Calculated properties

[GGA-PBEsol] manganese(II) bromide (MnBr2) in P-3m1, #164: spin moment of Mn = 4.33 μB; vs lab value: ordered moment 5 μB (trigonal, for Mn, 1.35 K)
[LDA] α-manganese sulfate: spin moment of Mn = 3.99 μB; vs lab value: ordered moment 4.8 μB (for Mn, at 4.2 K, by neutron diffraction, on a polycrystal)
[AM05] pyrite-type MnTe2 in Pa-3: spin moment of Mn = 2.21 μB; vs lab value: ordered moment 4.28 μB (for Mn, 4 K, neutron diffraction)
[BLYP] La4Cu6MnS10 in P-1, #2: spin moment of Mn = 4.21 μB